Ba₂CaTeO₆ (#87)
functional: LDA
remark: doubtful; without LO-TO splitting
ω_max(Γ): 753 1/cm
experiment: Ba2CaTeO6 (Fm-3m): highest zone-centre phonon = 748 cm⁻¹ (powder, Raman)